First-principles data

In experiments on LaOBr (P4/nmm), the volume is 21.31 Å³/atom (diffraction). With r²SCAN+rVV10, we obtain for LaOBr (P4/nmm) a volume of 21.2 Å³/atom.

Measurements on CeRh3 (Pm-3m) find a volume of 16.28 Å³/atom (diffraction). With DFT-r2SCAN, we obtain for CeRh3 (Pm-3m) a volume of 16.4 Å³/atom.

Calculations on NaBa3Nd8Pd4O20 (I4) with DFT-r2SCAN yield a volume of 15.0 Å³/atom.

Calculations on HfIrPt (Pnma) with DFT-r2SCAN yield a volume of 16.4 Å³/atom.

Calculations on TlScF4 (C2/c) with r²SCAN+rVV10 yield a volume of 15.8 Å³/atom.

Calculations on Cs2Ru3Rh3P5 (I-4m2) with r²SCAN+rVV10 yield a volume of 20.2 Å³/atom.

Measurements on YRu3B2 (P6/mmm) find a volume of 13.13 Å³/atom (diffraction). With DFT-r2SCAN, we obtain for YRu3B2 (P6/mmm) a volume of 13.1 Å³/atom.

Calculations on LuAlO3 (R3c) with DFT-r2SCAN yield a volume of 10.0 Å³/atom.

With r²SCAN+D4, we obtain for AsOCl (P4/nmm) a volume of 15.8 Å³/atom.

With DFT-r2SCAN, we obtain for ScRhGe (Pnma) a volume of 16.6 Å³/atom.

With DFT-r2SCAN, we obtain for EuSn2P2 (P-3m1) a volume of 27.2 Å³/atom.

With r²SCAN+rVV10, we obtain for Ba4Ag3F11 (Immm) a volume of 16.7 Å³/atom.

Calculations on Pu2Ni2Sn (P4/mbm) with DFT-r2SCAN yield a volume of 19.8 Å³/atom.

With DFT-r2SCAN, we obtain for PaCu4Al8 (I4/mmm) a volume of 15.1 Å³/atom.

With DFT-PBE, we obtain for CsAu4Sn3 (P4/mmm) a volume of 27.8 Å³/atom.

With DFT-r2SCAN, we obtain for ZrIn2 (I4_1/amd) a volume of 22.1 Å³/atom.

With r²SCAN+rVV10, we obtain for RbKS (Pnma) a volume of 31.6 Å³/atom.

With HSE06+D3, we obtain for MgGa2Se4 (P-42m) a volume of 24.2 Å³/atom.

With DFT-r2SCAN, we obtain for La2PdAu (Amm2) a volume of 26.8 Å³/atom.

With DFT-HSE06, we obtain for Be3Te2Se (Cmc2_1) a volume of 20.5 Å³/atom.

Calculations on Ga4Zr3Sn4O20 (C2/m) with DFT-r2SCAN yield a volume of 12.1 Å³/atom.

Calculations on Y2Ni2I (P6_3/mmc) with DFT-r2SCAN yield a volume of 23.2 Å³/atom.

With r²SCAN+rVV10, we obtain for TlOCl (C2/m) a volume of 19.4 Å³/atom.

Calculations on ThTa8Ru (P4/nmm) (non-spin-polarized) with DFT-r2SCAN yield a volume of 19.0 Å³/atom.